Simulation summary

PBE gives Cd₂SSe (P4̄m2) (remark: without LO-TO splitting) a highest zone-center phonon of 236 cm-1.
PET-OMat-S (machine-learned potential) gives LaCdGe (P-6m2) (remark: without LO-TO splitting) a highest zone-center phonon of 203 cm-1.
SCAN predicts that L12 PdFe₃ (ISPIN = 1) has a volume of 11.1 Å³/atom. In experiments on PdFe3 (Pm-3m), the volume is 13.91 Å³/atom (diffraction).
PBEsol gives Ti₃C₂Ge (P6₃/mmc) a density of states within about 0.4 eV of the Fermi level of 0.307 states/eV per atom.
PET-OMAD-S (machine-learned potential) gives GeSi₁₃ (R3) a lowest optical phonon at the zone centre (negative if imaginary) of 124.7 cm⁻¹.
PBE predicts that farringtonite Mg₃P₂O₈ (shear strain of +1.5% between the [100] and [010] directions) has an energy relative to the unstrained cell of 0.352 meV/atom and a shear stress of 0.597 GPa.
WC gives tantalum nitride (P6₃/mmc) a density of states within about 0.2 eV of the Fermi level of 0.234 states/eV per atom and a mean Fermi velocity of 5.388 10⁵ m/s.
PBE+U gives V₂PbO₄ (Cmmm) a largest spin moment on one atom of 1.900 μB.
PBE predicts that Bi₃AgNa₂S₆ (C2/m) ((001) in-plane biaxial strain of -1%) has an electron effective mass of 0.24 m_e.
PBEsol gives EuYRu4Al6 (P6/mmm) a formation energy of -0.50 eV/atom.
PBE+SOC predicts that MoRh (R-3m) (+2% biaxial strain in the (0001) plane, other dimensions held) has a density of states within about 0.2 eV of the Fermi level of 0.941 states/eV per atom and a mean Fermi velocity of 5.646 10⁵ m/s.
r2SCAN+rVV10 gives W₈Ti₂ZrHf (P3m1) a density of states within about 0.4 eV of the Fermi level of 0.510 states/eV per atom.